Computed values

According to AM05, cubic HfO<sub>4</sub>Si (F-43m) (uniaxial [110] strain of +2.4%) has an average volume per atom of 23.2 A^3/atom. When unstrained HfO4Si (I41/amd) is measured, the volume is 10.73 Å³/atom (diffraction). At the r2SCAN level, orthorhombic Ca<sub>2</sub>Cl<sub>3</sub>Cs<sub>2</sub>FH<sub>2</sub> (Fmmm) shows an average volume per atom of 25.5 A^3/atom. At the MACE-MPA-0+D3(BJ) (machine-learned potential) level, trigonal ordered Sc<sub>0.125</sub>Al<sub>0.75</sub>Ga<sub>0.125</sub>N (P3m1) shows an average volume per atom of 11.0 A^3/atom. At the CHGNet 0.3.0+D3(BJ) (machine-learned potential) level, rhombohedral C<sub>4</sub>Cl<sub>3</sub>CoO<sub>4</sub>Si (R3) (uniaxial [11-20] strain of +1.5%) shows an average volume per atom of 18.9 A^3/atom. At the PBEsol level, HfMo3N4 (C2/m) shows an average volume per atom of 10.2 A^3/atom. According to LDA, hexagonal niobium molybdenum carbide NbMoC<sub>2</sub> (P-6m2) has an average volume per atom of 10.7 A^3/atom. According to PET-OMat-S (machine-learned potential), orthorhombic lutetium selenide LuSe<sub>2</sub> (Pmmn) has an average volume per atom of 21.9 A^3/atom. At the PBEsol level, MoPd8 (I4/mmm) (+0.75% biaxial strain in the (001) plane) shows an average volume per atom of 14.6 A^3/atom. According to rev-vdW-DF2, V2MoS8 (Cmm2) (at 0.5 GPa) has an average volume per atom of 25.1 A^3/atom. At the r2SCAN level, cubic perovskite F<sub>3</sub>NiTl (+1% isotropic strain within the (110) plane) shows an average volume per atom of 13.7 A^3/atom. At the PBEsol level, SrZnSn (P-6m2) shows an average volume per atom of 27.7 A^3/atom. According to PBEsol, KNaNb2Se6 (Pmm2) has an average volume per atom of 25.8 A^3/atom. According to LDA, trigonal SSe<sub>7</sub>Sn<sub>3</sub>V (P3m1) has an average volume per atom of 22.7 A^3/atom. According to PET-OMAD-S (machine-learned potential), tetragonal intermetallic Au<sub>2</sub>In<sub>4</sub>Bi (I4mm) has an average volume per atom of 23.3 A^3/atom. According to PBEsol, tetragonal bismuth oxide BiO<sub>2</sub> (I4<sub>1</sub>/amd) has an average volume per atom of 17.6 A^3/atom. Experiment gives BiO2 (P21/m) a volume of 23.80 Å³/atom (298 K, diffraction). At the r2SCAN+rVV10 level, monoclinic C<sub>18</sub>H<sub>19</sub>F<sub>2</sub>FeN<sub>6</sub>O<sub>3</sub>S<sub>2</sub> (Cc) shows an average volume per atom of 10.1 A^3/atom. According to PBEsol, monoclinic barium lead tungsten oxide Ba<sub>2</sub>PbWO<sub>6</sub> (C2/m) has an average volume per atom of 15.9 A^3/atom. At the SevenNet-0 (machine-learned potential) level, orthorhombic ordered Si<sub>0.5</sub>Sn<sub>0.5</sub> (Pnnm) shows an average volume per atom of 27.7 A^3/atom. According to r2SCAN+rVV10, Ba3Sr2CaPd3Ag3 (C2) (+1% biaxial strain in the (100) plane) has an average volume per atom of 30.2 A^3/atom. According to r2SCAN, hexagonal intermetallic LaAuAl (P-6m2) has an average volume per atom of 24.3 A^3/atom. At the r2SCAN level, orthorhombic ordered Ba<sub>0.5</sub>Sr<sub>0.5</sub>Se<sub>0.75</sub>Te<sub>0.25</sub> (Pmmm) (+1% isotropic strain within the (001) plane) shows an average volume per atom of 36.3 A^3/atom. According to HSE06+D3(BJ), monoclinic S<sub>2</sub>Se<sub>2</sub>SnTi (Cm) has an average volume per atom of 21.6 A^3/atom. According to rVV10, monoclinic C<sub>7</sub>H<sub>9</sub>N (C2/c) (at a pressure of 6 GPa) has an average volume per atom of 7.0 A^3/atom. In the lab, C7H9N (C2/c) at ambient pressure shows a volume of 9.41 Å³/atom (150 K, diffraction). According to PET-OMAD-S (machine-learned potential), monoclinic Cu<sub>2</sub>HgPbS<sub>3</sub>Se (Cc) has an average volume per atom of 22.3 A^3/atom.